- CdSc2Te4 [I-4]: PBE mean electron mass 0.53 m_e
- trigonal AgYSe2 [P3m1]: PBE mean electron mass 0.16 m_e
- Cd5MgS6 [Cm]: r2SCAN mean electron mass 0.18 m_e
- rhombohedral InAlPAs [R3m], ε_biax = -1% in the (0001) plane: LDA (remark: doubtful) mean electron mass 0.08 m_e
- BaSrOSe [P4/mmm], on the lattice of BaSrOS: MS2 (remark: doubtful) mean electron mass 0.38 m_e
- monoclinic ordered In0.75Al0.25N [Pm], ε_biax = +3% in the (001) plane: r2SCAN mean electron mass 0.09 m_e
- tetragonal lutetium orthotantalate [I-4m2]: PBE (remark: doubtful) mean electron mass 0.49 m_e
- molybdenum(IV) selenide, isolated sheet, under an in-plane biaxial strain of +1.5%: PBEsol mean electron mass 0.48 m_e
- cubic perovskite strontium titanium trioxide: GLLB-SC mean electron mass 0.74 m_e; vs observed: electron mass 1.8 mₑ (roughly, a density-of-states mass, at light doping, below 9 K, from the electronic specific heat, on Nb-doped single crystals)
- rhombohedral RbBiO2 [R-3m]: PBE mean electron mass 0.34 m_e
- AuP2SbSe6 [C2], on the lattice of AgP2SbSe6: r²SCAN+rVV10 mean electron mass 0.78 m_e
- RbGeBrI2 [Cm], +3.6% uniaxial strain along [001], other dimensions held: PBE+D3(BJ) mean electron mass 0.27 m_e
- rhombohedral Mg2TiGeO6 [R3], ε_biax = +2.4% in the (0001) plane: PBEsol mean electron mass 1.28 m_e
- monoclinic ordered AlP0.75As0.25 [Cm], -3.6% axial strain along [010] at fixed cross-section: r2SCAN (remark: doubtful) mean electron mass 0.32 m_e
- monoclinic GaAl2As2P [Cm], uniaxial strain ε = +3.6% along [100]: PBE (remark: doubtful) mean electron mass 0.36 m_e
- GeZr2O6 [C2], +1% uniaxial strain along [001]: PBE mean electron mass 0.72 m_e
- ilmenite-type zinc tin trioxide [R-3]: PBE mean electron mass 0.17 m_e
- rhombohedral ordered In0.25Ga0.75P [R3m]: PBE mean electron mass 0.11 m_e
- ordered In0.75Ga0.25Te, isolated sheet, under an in-plane biaxial strain of +1.5%: LDA mean electron mass 0.13 m_e
- SnSi3O8 [P3m1]: r²SCAN+rVV10 mean electron mass 0.77 m_e
- trigonal HfSiC2 [P3m1], uniaxial strain ε = +1% along [0001]: PBE mean electron mass 0.35 m_e
- monoclinic YGaN2 [Cm], in the InGaN2 lattice: LDA mean electron mass 0.29 m_e
- tetragonal yttrium orthotantalate [P-4m2]: r2SCAN (remark: doubtful) mean electron mass 0.73 m_e
- Zr3HfO8 [P4/mmm], at 6 GPa: LDA mean electron mass 0.75 m_e